Simulation summary

Formula & Symmetry & Case & experiment & Theory & Remark & Result \\
\hline
AsNO & P3₂, no. 145 & - & - & MS1 & - & mean atomic volume 13.5 A^3/atom \\
YBC & P6̄m2, no. 187 & - & - & BEEF-vdW & doubtful: the cell and its end members may not have kept one structure & mixing energy relative to YB₂ and YC₂ in the P6/mmm structure -95.33 meV/atom \\
chalcopyrite AgGaSe₂ & I4̄2d, no. 122 & - & highest zone-centre phonon = 252.1 cm⁻¹ (polarised infrared spectroscopy) & PBEsol & without LO-TO splitting & top zone-centre optical mode 237 1/cm \\
RhPt₂Ga₂ & P3̄m1, no. 164 & - & - & HSE06 & - & bulk modulus B 186 GPa \\
Ba₂Al₄Si₃As & P4̄m2, no. 115 & - & - & PET-MAD-S 1.6 (machine-learned potential) & - & bulk modulus B 60 GPa \\
B1 MgSe & - & biaxially strained by -1% in the (001) plane & unstrained MgSe (rock salt, Fm-3m): refractive index = 2.44 (at 589 nm) & G0W0+BSE & - & refractive index at 589 nm including excitonic effects 2.753 \\
SrHfO₃ & C2/m, no. 12 & - & - & r2SCAN+D3(BJ) & without LO-TO splitting & top zone-centre optical mode 666 1/cm \\
Sr2Ca2Cd2As2SbP & Cm & - & - & HISS+SOC & - & calculated electronic band gap 1.43 eV \\
NbTiGe₂ & P2/m, no. 10 & - & - & PBEsol & - & bulk modulus B 145 GPa \\
TiPd3 & I4/mmm & - & - & PBEsol & - & average DOS within approximately ±0.2 eV of the Fermi level 0.541 states/eV per atom; ⟨vF⟩ 3.458 10⁵ m/s \\
Li₂SOH₂ & Pmn2₁, no. 31 & - & - & PBEsol & - & conduction-band effective mass 0.61 mₑ \\
BaIrNiCu & R3m & - & - & rMS-RPBEl & - & calculated electronic band gap 0.00 eV \\
KIrSe₂ & P3̄m1, no. 164 & - & - & PBEsol & - & lowest zone-centre optic mode frequency (negative when imaginary) 95.99 1/cm \\
InAl₃N₂As₂ & P3m1, no. 156 & - & - & r²SCAN & - & formation energy -0.50 eV per atom \\
Ba2ErTaO6 & Fm-3m & - & - & PBEsol+SOC & - & largest on-site spin moment 2.742 μB; maximum on-site orbital magnetic moment (absolute value) 4.296 μB \\
Al₅P₂As₂Sb & Imm2, no. 44 & - & - & PET-OMAD-S (machine-learned potential) & - & bulk modulus B 68 GPa \\
GaAl₂N₃ & P3m1, no. 156 & biaxially strained by -1% in the (0001) plane & - & PET-OMat-S (machine-learned potential) & - & mean atomic volume 10.8 A^3/atom \\
Zr3TiC & Pm-3m & - & - & SevenNet-l3i5 (machine-learned potential) & without LO-TO splitting & top zone-centre optical mode 403 1/cm \\
ScAlN₂ & P4̄m2, no. 115 & (001)-plane biaxial strain: +2%, cell clamped out of plane & - & LDA & - & calculated electronic band gap 2.02 eV \\
ZnInAlSe₃Te & P1, no. 1 & - & - & PET-OMAD-S (machine-learned potential) & - & bulk modulus B 36 GPa \\
GaAl₃N₃As & P3m1, no. 156 & (0001)-plane biaxial strain: -2.4%, cell clamped out of plane & - & PBEsol & - & lowest zone-centre optic mode frequency (negative when imaginary) 46.31 1/cm \\
HfNbRu₂N₄ & P3m1, no. 156 & - & - & r²SCAN & - & calculated electronic band gap 0.00 eV \\
Ti₂ZnGa & I4/mmm, no. 139 & - & - & mBEEF & - & mean atomic volume 15.3 A^3/atom \\
Sb₄Se₄TeS & P2/m, no. 10 & biaxially strained by -1.5% in the (001) plane & - & r2SCAN+D3(BJ) & - & elastic strain energy 3.671 meV/atom; mean biaxial stress (tension positive) -1.445 GPa \\